{"compound": "BaPbN2C2S2Cl2", "space_group": "#6", "method": "PBEsol", "length of lattice vector a [Å]": 5.734, "cell length b [Å]": 4.424, "c [Å]": 8.551, "ρ_calc [g/cm^3]": 4.132, "avg. NN distance rNN [Å]": 1.952, "conventional unit cell angle β [deg]": 99.98}
{"compound": "ZrTi2N3", "space_group": "#164", "system": "under 7.5 GPa", "method": "PBEsol", "length of lattice vector a [Å]": 3.034, "c [Å]": 7.434, "ρ_calc [g/cm^3]": 6.418, "avg. NN distance rNN [Å]": 2.126, "distance from zirconium to the closest atom in its first coordination shell [Å]": 2.224, "maximum distance from Zr to its first-shell neighbors [Å]": 2.224}
{"compound": "Mo3AlC2 MAX phase", "system": "(0001) in-plane biaxial strain of +2.4%, no out-of-plane cell relaxation", "method": "PBEsol", "DOS near EF (about ±0.4 eV) [states/eV per atom]": 0.728, "strain energy Es [meV atom⁻¹]": 22.24, "mean in-plane stress σ∥ (positive = tensile) [GPa]": 11.25}
{"compound": "wurtzite AlN", "space_group": "P63mc", "system": "-2.4% biaxial strain in the (10-10) plane", "method": "r²SCAN+D3(BJ)", "static dielectric constant ε0": 7.9, "lab value": "unstrained AlN (wurtzite, P63mc): static permittivity = 8.5 (approximate)"}
{"compound": "MgCuO2", "space_group": "P3m1", "method": "PBEsol", "formation enthalpy [eV per atom]": -1.56}
{"compound": "LuScO2Br2", "space_group": "#99", "system": "under biaxial strain of -2.4% in the (001) plane", "method": "PBE+D3(BJ)", "length of lattice vector a [Å]": 3.581, "c [Å]": 8.442, "ρ_calc [g/cm^3]": 6.316, "avg. NN distance rNN [Å]": 2.402, "distance from scandium to the closest atom in its first coordination shell [Å]": 2.072, "maximum distance from Sc to its first-shell neighbors [Å]": 2.072}
{"compound": "CdI2-type tin diselenide", "method": "PBE+D3(BJ)", "calculated minimum direct energy gap [eV]": 0.806, "lab value": "smallest direct gap = 1.62 eV (CdI2 type (C6), direct transition, optical absorption)"}
{"compound": "β-quartz silica", "system": "under biaxial strain of +1.2% in the (0001) plane", "method": "SevenNet-0 (machine-learned potential)", "V/N [Å3/atom]": 14.1, "lab value": "unstrained SiO2 (P6222): volume = 13.23 Å³/atom (diffraction)"}
{"compound": "AuAlOSe", "space_group": "#160", "method": "PBE+D3(BJ)", "calculated band gap Eg [eV]": 0.00}
{"compound": "nickel", "system": "initial structure: fcc", "method": "ADP (force field)", "G_Hill [GPa]": 85.37, "isotropic Young's modulus in the Voigt–Reuss–Hill (VRH) scheme [GPa]": 221.3, "c11 [GPa]": 242.1, "c12 [GPa]": 150.7, "c44 [GPa]": 129.5, "VRH Poisson's ratio": 0.296, "lab value": "shear modulus = 76 GPa (electroformed), Young's modulus = 200 GPa (fcc, 298 K), C11 = 250 GPa (298 K), C12 = 147.3 GPa (fcc), C44 = 124.7 GPa (fcc), Poisson's ratio = 0.306 (isotropic, unmagnetised)"}
{"compound": "GeSi2N4", "space_group": "#6", "system": "+1% axial strain in the [010] direction", "method": "MS2", "calculated minimum direct energy gap [eV]": 4.213}
{"compound": "Ba3Au2O6", "space_group": "I4/mmm", "method": "PBEsol", "wavenumber of the lowest-lying optical phonon at the Brillouin zone centre (negative if imaginary) [cm-1]": 50.62}
{"compound": "ordered VS1.5Se0.5", "space_group": "#156", "method": "PBEsol", "remark": "doubtful: it includes the strain energy of another functional's geometry", "formation enthalpy [eV per atom]": -0.90}
{"compound": "Sr2MnCrO6", "space_group": "#123", "method": "PET-OMat-S (machine-learned potential)", "wavenumber of the lowest-lying optical phonon at the Brillouin zone centre (negative if imaginary) [cm-1]": 108.5}
{"compound": "Al3PAs2", "space_group": "#44", "method": "PBEsol", "hole effective mass (harmonic mean over directions) [mₑ]": 0.271, "G_Hill [GPa]": 41.47, "isotropic Young's modulus in the Voigt–Reuss–Hill (VRH) scheme [GPa]": 105.5, "VRH Poisson's ratio": 0.272, "Vickers hardness (empirical model) [GPa]": 6.262}
{"compound": "Al2BN3", "space_group": "#156", "method": "mBJ", "hole effective mass (harmonic mean over directions) [mₑ]": 0.867}
{"compound": "TiVGe2Si2", "space_group": "#22", "method": "vdW-DF", "DOS near EF (about ±0.2 eV) [states/eV per atom]": 0.427}
{"compound": "Ni3Cu3Sn2", "space_group": "#6", "system": "under 10 GPa", "method": "LDA", "DOS near EF (about ±0.2 eV) [states/eV per atom]": 0.448}
{"compound": "ordered W0.125Mo0.875N", "space_group": "#8", "system": "under 9 GPa", "method": "PBE", "DOS near EF (about ±0.4 eV) [states/eV per atom]": 0.398}
{"compound": "CoPd", "space_group": "#12", "system": "under biaxial strain of +1% in the (100) plane", "method": "MEAM (force field)", "V/N [Å3/atom]": 13.1}
{"compound": "Y3Sc2AlN6", "space_group": "P3m1", "system": "P3m1 order with 7% unlike pairs", "method": "PBE", "DOS near EF (about ±0.4 eV) [states/eV per atom]": 0.036, "ΔE relative to the P3m1 ordered structure (29% unlike pairs) [meV atom⁻¹]": 13.49}
{"compound": "indium monotelluride", "space_group": "#225", "system": "under biaxial strain of -0.5% in the (001) plane", "method": "PBE", "remark": "without LO-TO splitting", "highest Γ-point phonon frequency [cm-1]": 83}
{"compound": "GaAlNAs", "space_group": "R3m", "method": "rev-vdW-DF2", "remark": "doubtful", "Fermi velocity averaged over the Fermi surface [10⁵ m/s]": 8.311}
{"compound": "Pt2RhCu9", "space_group": "#123", "method": "optB86b-vdW", "remark": "doubtful: it includes the strain energy of another functional's geometry", "formation enthalpy [eV per atom]": -0.07}
{"compound": "Pb3ZrNb2O9", "space_group": "#123", "method": "rSCAN", "V/N [Å3/atom]": 13.8}
{"compound": "ferric titanate", "space_group": "#63", "system": "(100) in-plane biaxial strain of +3%, no out-of-plane cell relaxation", "method": "PBEsol", "magnetization M [Bohr magnetons per atom]": 0.00}
{"compound": "Rb4RuS4", "space_group": "P-43m", "method": "optB88-vdW", "calculated minimum direct energy gap [eV]": 0.386}
{"compound": "In2AlN3", "space_group": "Immm", "method": "r2SCAN", "calculated minimum direct energy gap [eV]": 1.747}
{"compound": "TiNbO4", "space_group": "Cmmm", "method": "PBE", "formation enthalpy [eV per atom]": -2.79}
{"compound": "Al2NP", "space_group": "#115", "system": "keeping the Ga2NP lattice", "method": "HSE06", "calculated band gap Eg [eV]": 1.91}
{"compound": "W3MoS6Se2", "space_group": "P3m1", "system": "-1.5% uniaxial strain along [11-20]", "method": "optB88-vdW", "CBM effective mass [mₑ]": 0.71}
{"compound": "TiSiC2", "space_group": "#156", "system": "under biaxial strain of +1% in the (0001) plane", "method": "LDA", "remark": "without LO-TO splitting", "highest Γ-point phonon frequency [cm-1]": 828}